First-principles data

- wurtzite aluminum nitride: DFT-PBEsol cell length a 3.121 angstrom, cell parameter along the c axis 4.996 angstrom; vs measured: a = 3.111, c = 4.978 Å (wurtzite, 298 K)
- In5GaSe6 [Cm]: DFT (LDA) calculated bandgap 0.24 eV
- Janus SnSSe [P3m1], sheet, 1 layer: DFT-HSE06 calculated bandgap 1.64 eV; vs measured: SnSSe (alloy, P-3m1): band gap = 1.59 eV (nanostructure, diffuse reflectance)
- orthorhombic barium chloride, (010) slab, 9.4 Å thin film: HSE06@PBE calculated minimum direct energy gap 6.282 eV